Calculated properties

When TiCo (Pm-3m) is measured, the shear modulus is 54 GPa, the Young's modulus is 143 GPa, the C11 is 203 GPa (rectangular parallelepiped resonance) and the C12 is 129 GPa (rectangular parallelepiped resonance). RPBE gives B2 TiCo in Pm3̄m a G_iso of 68.4 GPa, an orientation-averaged Young's modulus of 179 GPa, a ν_iso of 0.306, a C11 of 245 GPa, a C12 of 108 GPa and a C13 of 108 GPa.

DFT (r2SCAN) predicts that CePt in Cmcm has a cohesive energy of 6.03 eV atom⁻¹.